How well do first-principles methods describe Ga-I?

Mean speed of sound
- calculated, r2SCAN: 2.92 km/s
- lab: 2.965 km/s (single crystal, 4.2 K)